Simulation summary

| Crystal | Space group | measured | Functional | Atomic volume [Å^3/atom] |
|---|---|---|---|---|
| K3Ir2H9 | P63/mmc, no. 194 | - | r2SCAN meta-GGA | 14.5 |
| TmTe5 | Cmcm, no. 63 | - | r²SCAN+rVV10 | 35.4 |
| Ba3In2O5F2 | I4/mmm, no. 139 | - | r2SCAN meta-GGA | 16.7 |
| antifluorite Li2S | Fm-3m | volume 15.62 Å³/atom (diffraction) | r²SCAN+rVV10 | 15.2 |